First-principles data

Calculations on ThNi4In (F-43m, cubic) with r2SCAN yield a calculated band gap of 0.00 eV. Calculations on the (001) surface of TaReO6 (P21, monoclinic) with r2SCAN+rVV10 yield a surface energy of 0.47 J/m². With vdW-DF3-opt2, we obtain for SnGeO3 (R-3, rhombohedral) a density of 5.26 g/cm³ and an energy above competing phases of -21 meV/atom. Calculations on antiperovskite Lu3InN with PBE yield a calculated band gap of 0.00 eV. With PBE, we obtain for PtIn3 (Cmce, orthorhombic) a formation energy of -0.29 eV per atom. With r2SCAN, we obtain for lithium monouranate (Cmce, orthorhombic) a mean surface energy of the equilibrium shape of 0.69 J/m², a share of the equilibrium shape on its main form of face of 50 %, a flatness of the equilibrium shape of 1.57, an elongation of the equilibrium shape of 1.08, a sphericity of the equilibrium shape of 0.87 and a formation energy of a 5 nm particle of -2.832 eV per atom. Calculations on the (001) surface of Li2TiCl6 (C2/m, monoclinic) with DD-RSH-CAM, with the vacuum from r2SCAN+rVV10 yield an ionisation energy by DD-RSH-CAM of 9.67 eV and an electron affinity by DD-RSH-CAM of 4.49 eV. Calculations on Sr3GeO5 (P63mc, hexagonal) with r2SCAN yield a formation energy of -2.78 eV per atom. Calculations on the (111) surface of LaPd2In (Fm-3m, cubic) with PBE yield a work function of 3.93 eV. Calculations on the (100) surface of rock-salt magnesium monoxide with r2SCAN yield a surface energy of 1.09 J/m². When it is measured, the surface energy is 1.2 J/m² (periclase, single crystal, (100) face, 298 K, cleavage). Calculations on YThN2 (R-3m) with PBE yield a magnetic moment of 0.00 μB per atom. With HSE06, we obtain for GaAlWO6 (P312, trigonal) a calculated band gap of 3.62 eV. With r2SCAN+rVV10, we obtain for anti-PbCl2-type dirubidium sulfide a volume of 34.1 Å³ per atom. Measurements on Rb2S (Fm-3m) find a volume of 37.31 Å³/atom (diffraction). Calculations on chalcopyrite CuGaTe2 (I-42d) with r2SCAN+rVV10 yield a formation energy of -0.32 eV per atom. Measurements on it find a formation enthalpy of -168.2 kJ/mol. Calculations on Rb6Ba3P4S16 (P-4) with an estimate of Eu²⁺'s light (r2SCAN+U ΔSCF and a learned potential's force constants, scaled to measurement) yield an estimated energy of Eu²⁺'s 5d-4f emission of 2.21 eV. With r2SCAN, we obtain for Th3ZrO8 (Pm-3m, cubic) a magnetic moment of 0.00 μB per atom.